Computed values

Q: What does HSE06 give for Ba2ZnB6O12 [#2]?
A: The theoretical E_gap is 6.0 eV.

Q: What does HSE06 give for CrGeMoO6 [#102]?
A: The theoretical E_gap is 2.2 eV.

Task: estimate the r2SCAN result for SrCa2Pt7B2 [#166].
Answer: theoretical E_gap 0.0 eV

Task: estimate the HSE06 result for Sc3SbSe2 [#15].
Answer: theoretical E_gap 0.0 eV

Q: What does HSE06 give for Pb2MgCl6 [#136]?
A: The theoretical E_gap is 4.5 eV.

Q: What does HSE06 give for Yb4Si2O7S3 [#141]?
A: The theoretical E_gap is 0.8 eV.

Q: What does r2SCAN give for LaScMgIn [F-43m]?
A: The theoretical E_gap is 0.0 eV.

Task: estimate the HSE06 result for HfTe6Cl6 [Pbcm].
Answer: theoretical E_gap 1.9 eV

Q: What does HSE06 give for C12H9CoO4 [#15]?
A: The theoretical E_gap is 4.1 eV.

Task: estimate the r2SCAN result for VPdPt6 [P4/mmm].
Answer: theoretical E_gap 0.0 eV

Q: What does HSE06 give for silver ferrite [#15]?
A: The theoretical E_gap is 2.2 eV.
When AgFeO2 (3-layer polytype, R-3m) is measured, the optical gap is 1.82 eV (powder, diffuse reflectance).

Q: What does HSE06 give for Rb3Ce2YTe6 [#12]?
A: The theoretical E_gap is 2.2 eV.

Q: What does r2SCAN give for Sc6Si2PSe3 [#12]?
A: The theoretical E_gap is 0.0 eV.

Q: What does r2SCAN give for Ag4Al5 [#12]?
A: The theoretical E_gap is 0.0 eV.

Q: What does HSE06 give for C12H12N4NiO4 [#70]?
A: The theoretical E_gap is 3.7 eV.

Q: What does HSE06 give for Ra3Ta2VO9 [#164]?
A: The theoretical E_gap is 2.3 eV.

Q: What does r2SCAN+rVV10 give for C12H18Cl4N4Zn [#2]?
A: The theoretical E_gap is 3.2 eV.

Q: What does HSE06 give for Cs2Li3FeO4 [Ibam]?
A: The theoretical E_gap is 3.9 eV.

Task: estimate the r2SCAN+rVV10 result for Na2(NH3)3BC3N3 [#36].
Answer: theoretical E_gap 2.6 eV

Task: estimate the HSE06 result for RbFe2AuBr8 [#2].
Answer: theoretical E_gap 2.3 eV

Task: estimate the HSE06 result for U(PO4)F [#62].
Answer: theoretical E_gap 3.4 eV

Q: What does HSE06 give for Li3Y3HfS8 [#166]?
A: The theoretical E_gap is 2.6 eV.

Task: estimate the HSE06 result for Cs2Ba2NpO6 [#12].
Answer: theoretical E_gap 4.2 eV

Q: What does r2SCAN give for Pd3Sn2Se2 [#166]?
A: The theoretical E_gap is 0.0 eV.

Task: estimate the HSE06 result for CsMgUBr6 [#163].
Answer: theoretical E_gap 3.0 eV

Q: What does r2SCAN+U give for PuS2O9 [#2]?
A: The theoretical E_gap is 2.1 eV.

Task: estimate the r2SCAN+rVV10 result for C10H15Cl2N3Zn [#2].
Answer: theoretical E_gap 2.3 eV

Task: estimate the r2SCAN+rVV10 result for CuAu2SnTe4 [#121].
Answer: theoretical E_gap 0.0 eV

Task: estimate the HSE06 result for CsLa2AgSe4 [#63].
Answer: theoretical E_gap 2.1 eV

Task: estimate the r2SCAN+U result for NaGa2UI8 [#10].
Answer: theoretical E_gap 0.0 eV

Q: What does HSE06 give for RbAuTlSb [#38]?
A: The theoretical E_gap is 0.0 eV.

Task: estimate the HSE06 result for RbGdSe2 [#194].
Answer: theoretical E_gap 2.8 eV